PtTe2, 2D form, both in-plane lattice constants changed by +2% | GGA-PBEsol | lowest optical phonon frequency at Γ (imaginary shown as negative) 129.4 1/cm
WMoO4 in Cmmm | GGA-PBE | mean density of states in a window of roughly ±0.2 eV centred on EF 0.291 states/eV per atom
HfNF in P-1 | HSE06@PBE | theoretical energy band gap 4.22 eV
orthorhombic AlGaAsP in Pmm2, -1.2% (010) biaxial strain | PET-OMAD-S (machine-learned potential) | strain energy Es 2.988 meV/atom | avg. in-plane stress (+ = tension) -1.850 GPa
tetragonal VHfCN in P4/mmm, +1% (001) biaxial strain | GGA-PBE (remark: doubtful) | net magnetic moment μ 0.08 μB/atom
B8N7P in Pm, -1.6% uniaxial strain along [010] | PET-MAD-S 1.6 (machine-learned potential) | strain energy Es 3.660 meV/atom | uniaxial tensile stress (negative in compression) -11.52 GPa
tetragonal PbHgS2 in I4/mcm | GGA-PBE (remark: without LO-TO splitting) | ω_max(Γ) 254 1/cm
monoclinic SnSi3O8 in C2 | GGA-PBE | theoretical energy band gap 3.48 eV
cubic CsBr in Pm-3m, in the unit cell of CsI | optB88-vdW | orientationally averaged effective hole mass (harmonic average) 1.645 mₑ
BaI2 in P-62m | HSE06@PBE | theoretical min. direct gap 3.817 eV
TiO2 in P3121 | vdW-DF-C09 | theoretical min. direct gap 3.502 eV; vs experiment: TiO2 (anatase, I41/amd): smallest direct gap = 3.98 eV (experiment quoted from earlier work)
zinc-blende AlP | HSE | theoretical min. direct gap 4.048 eV; vs experiment: smallest direct gap = 3.56 eV (300 K)